orthorhombic SrCuCrS<sub>3</sub> (Cmcm, No. 63), uud spin arrangement by PBEsol+U -> total magnetic moment per atom 0.17 μ_B/atom
Ti2FeCo2 (Immm) by r2SCAN meta-GGA (remark: doubtful) -> total magnetic moment per atom 0.55 μ_B/atom
ErPdSb (F-43m) by PBEsol+SOC -> total magnetic moment per atom 0.85 μ_B/atom
monoclinic LiP<sub>2</sub>VS<sub>6</sub> (P2/c, No. 13) by r2SCAN+D3(BJ) (remark: not the ground state) -> total magnetic moment per atom 0.20 μ_B/atom
Sc8Mn3SnN2 (Amm2), on the lattice of Sc8SnGe3N2 by HSE06 hybrid DFT -> total magnetic moment per atom 0.62 μ_B/atom
quaternary Heusler MnFeCoGa (F-43m), -0.75% biaxial strain in the (001) plane by r2SCAN meta-GGA -> total magnetic moment per atom 1.71 μ_B/atom [measured: unstrained MnFeCoGa (F-43m): saturation moment per atom 0.8 μB (5 K, SQUID magnetometry)]
NiFe (Pm-3m) by DFT (PBEsol) -> total magnetic moment per atom 1.71 μ_B/atom [measured: NiFe (alloy, Fm-3m): saturation moment per atom 1.64 μB (magnetic induction)]
trigonal Ti<sub>4</sub>FeAl<sub>2</sub>O (P-3m1, No. 164) by GAM (remark: doubtful: it relaxed to a cell whose proportions differ from the given one's by over 8%) -> total magnetic moment per atom 0.29 μ_B/atom